When Be3As2 (space group Ia-3) is calculated with r2SCAN, the bulk modulus is 84 GPa.
We ran r2SCAN on Ti4CoC2 (space group Cmcm) and found that its bulk modulus is 192 GPa.
We ran r2SCAN on Heusler Pd2MnIn and found that its bulk modulus is 137 GPa.
When CaFe2O3 (space group Pmmn) is calculated with r²SCAN+U, the bulk modulus is 116 GPa.
When SbO2 (β) is measured, the bulk modulus is 105 GPa. When SbO2 (space group Cc) is calculated with r2SCAN, the bulk modulus is 28 GPa.
When TiMn (space group Pm-3m) is calculated with r2SCAN, the bulk modulus is 93 GPa.
When SrCo2P2 (space group I4/mmm) is calculated with PBEsol, the bulk modulus is 93 GPa.
When KPdSb2 (space group R3m) is calculated with r²SCAN+rVV10, the bulk modulus is 41 GPa.
When KTeF5 (space group Pbcm) is calculated with r²SCAN+rVV10, the bulk modulus is 18 GPa.
We ran r²SCAN+U on KFeO2 (space group P2_12_12_1) and found that its bulk modulus is 58 GPa.
When BeNiCr2O5 (space group Pbam) is calculated with r2SCAN, the bulk modulus is 208 GPa.
When Ag2Cu2FeGa3Se8 (space group P-4m2) is calculated with r2SCAN, the bulk modulus is 63 GPa.
We ran r2SCAN on Mn2AlGe (space group I4/mmm) and found that its bulk modulus is 105 GPa.
When Na2Be2Ni7ScAl12O36 (space group P3) is calculated with r2SCAN, the bulk modulus is 203 GPa.
When YAgO2 (space group P63/mmc) is calculated with r2SCAN, the bulk modulus is 116 GPa.
When BaRh4Si4 (space group I4/m) is calculated with r2SCAN, the bulk modulus is 136 GPa.
We ran r²SCAN+U on Fr3NiFe2O6 (space group P-3) and found that its bulk modulus is 71 GPa.
When Zr2Ta3W (space group R-3m) is calculated with r2SCAN, the bulk modulus is 171 GPa.
When LiP (space group P21/c) is calculated with r2SCAN, the bulk modulus is 42 GPa.
When MgGeO3 (ilmenite, R-3) is measured, the bulk modulus is 195 GPa. When MgGeO3 (space group C2/m) is calculated with r2SCAN, the bulk modulus is 133 GPa.
We ran r²SCAN+rVV10 on PrBi2O4Cl (space group P4/mmm) and found that its bulk modulus is 78 GPa.
We ran r2SCAN on CrTa17N9 (space group Cm) and found that its bulk modulus is 287 GPa.
In the lab, Cr2AlC (P63/mmc) shows a bulk modulus of 165 GPa (MAX phase). When Cr2AlC MAX phase is calculated with r2SCAN, the bulk modulus is 167 GPa.
When SrIrO3 (Pnma) is measured, the bulk modulus is 187.1 GPa. We ran r2SCAN on perovskite SrIrO3 and found that its bulk modulus is 189 GPa.